Calculated properties

HSE06 predicts that Pd<sub>3</sub>Si (space group Pm-3m) has an average volume per atom of 14.1 Å^3/atom. PBEsol gives Pd<sub>2</sub>Ga<sub>2</sub>Ge (space group P-3m1) an average volume per atom of 16.3 Å^3/atom. r2SCAN predicts that K<sub>2</sub>ThSnS<sub>4</sub> (space group P2/m) has a theoretical band-gap energy of 1.66 eV. PBEsol gives SrMg<sub>2</sub>Hf<sub>2</sub>O<sub>7</sub> (space group I4/mmm) a minimum optical phonon frequency ω<sub>min</sub> at the Γ point (imaginary modes negative) of 14.92 cm⁻¹, a mean clamped-ion dielectric constant of 4.149, a mean long-wavelength refractive index of 2.037 and a refractive index difference n<sub>e</sub> − n<sub>o</sub> of -0.051. r²SCAN+SOC predicts that Ti<sub>4</sub>ZnC<sub>2</sub>S (space group P-6m2) has a density of electronic states g(E) within roughly 0.2 eV on either side of the Fermi level of 0.459 states/eV per atom. HSE06 predicts that YHf<sub>2</sub>N<sub>3</sub> (space group P-3m1) ([0001] axis strained uniaxially by -1%) has a density of electronic states g(E) within roughly 0.2 eV on either side of the Fermi level of 0.208 states/eV per atom, a ΔE vs. the undeformed cell of 1.632 meV/atom and a σ (uniaxial, tension positive) of -4.112 GPa. r2SCAN gives RuCu (space group Amm2) an electron-phonon coupling constant λ of 0.670 and an electron mean free path at room temperature of 2.743 nm. AM05 predicts that SiGe9 (space group I-4m2) has a theoretical band-gap energy of 0.28 eV. PBEsol predicts that LuScAu<sub>2</sub>O<sub>6</sub> (space group P2/m) has an average volume per atom of 13.3 Å^3/atom. PBEsol gives YScCu<sub>2</sub> (space group P4/mmm) a density of electronic states g(E) within roughly 0.2 eV on either side of the Fermi level of 0.658 states/eV per atom, an average Fermi velocity of 4.384 10⁵ m/s, a Hill-averaged shear modulus G<sub>H</sub> of 36.25 GPa, a Hill Young's modulus E<sub>H</sub> of 95.39 GPa, a stiffness matrix element C11 of 119.7 GPa and a stiffness matrix element C12 of 69.16 GPa. rVV10 gives TaS<sub>2</sub> (space group R-3m) (under uniaxial strain of -2.4% in the [1-100] direction, other dimensions fixed) (remark: without LO-TO splitting) a maximum zone-center phonon frequency (no LO-TO splitting) of 366 cm⁻¹. As measured, unstrained TaS2 (2H, P63/mmc) has a highest zone-centre phonon of 404 cm⁻¹ (single crystal, 300 K, Raman spectroscopy). PBEsol gives YNiSb (space group P6<sub>3</sub>/mmc) a theoretical band-gap energy of 0.00 eV. PBEsol predicts that NaBiSn<sub>2</sub>O<sub>6</sub> (space group Imm2) has a CBM effective mass of 0.92 m_0. SevenNet-0 (machine-learned potential) gives LuCoSi (space group P4/nmm) a minimum optical phonon frequency ω<sub>min</sub> at the Γ point (imaginary modes negative) of 86.27 cm⁻¹. PET-OMAD-S (machine-learned potential) predicts that Ti<sub>2</sub>Pt<sub>2</sub>GeC (space group R3m) (remark: without LO-TO splitting) has a maximum zone-center phonon frequency (no LO-TO splitting) of 337 cm⁻¹. HSE06 predicts that Cu<sub>2</sub>ZnGeTe<sub>4</sub> (space group I-42m) ([100] axis strained uniaxially by +0.75%) has an average volume per atom of 27.5 Å^3/atom. AM05 predicts that Nb<sub>2</sub>MoIr (space group Fm-3m) has an average volume per atom of 16.0 Å^3/atom. PBEsol+DMFT predicts that Ti6O (space group P-31m) (+2.4% uniaxial strain along [0001]) has a theoretical band-gap energy of 0.00 eV. SG4 gives Li<sub>2</sub>MgCdBiSb (space group Pmm2) an average volume per atom of 24.9 Å^3/atom. PET-MAD-S 1.6 (machine-learned potential) predicts that Al<sub>4</sub>AuCu (space group I422) (constrained to the Mg<sub>4</sub>AuCu lattice) has a minimum optical phonon frequency ω<sub>min</sub> at the Γ point (imaginary modes negative) of 48.98 cm⁻¹. LDA gives Mg4Sb2O (space group I4/mmm) (on the lattice of Mg4Bi2O) a minimum optical phonon frequency ω<sub>min</sub> at the Γ point (imaginary modes negative) of 84.35 cm⁻¹. PET-OMAD-S (machine-learned potential) gives La<sub>2</sub>AgGa<sub>3</sub> (space group P3m1) (remark: without LO-TO splitting) a maximum zone-center phonon frequency (no LO-TO splitting) of 174 cm⁻¹. HSE06 predicts that HfSnSe4 (space group C2/m) (remark: doubtful: it includes the strain energy of another functional's geometry) has an enthalpy of formation of -0.90 eV atom⁻¹. r2SCAN gives Ag2NaIrH6 (space group Fm-3m) a volumetric mass density of 7.328 g/cm^3, an average distance from each atom to its closest neighbor of 1.874 angstrom, an a of 7.344 angstrom and an Ag–neighbour distance averaged over the 12 closest atoms of 2.604 angstrom.